Calculated properties

Compound & Symmetry & Case & measured & Theory & Volume [Å³ per atom] \\
\hline
Ti$_{4}$AlN$_{5}$ & #166 & - & - & PBEsol & 9.1 \\
PbCuOF & #129 & - & - & PBE & 14.4 \\
wurtzite gallium nitride & #186 & -1.2% uniaxial strain along [1-100] & unstrained GaN (P63mc): volume 11.52 Å³/atom (diffraction) & optB88-vdW & 11.8 \\
CrTaC$_{2}$ & #123 & - & - & PET-OMat-S (machine-learned potential) & 10.3 \\
Pt2NiCuAl5 & P3m1 & at 4.5 GPa & - & PBE & 16.1 \\
Ta2W2C3N & Fmm2 & -4.5% biaxial strain in the (001) plane & - & PBE & 10.2 \\
Sc2GaAlO6 & P-6m2 & - & - & LDA & 10.4 \\
Al4HfTiO10 & Amm2 & -2.4% biaxial strain in the (001) plane & - & MACE-MPA-0+D3(BJ) (machine-learned potential) & 10.3 \\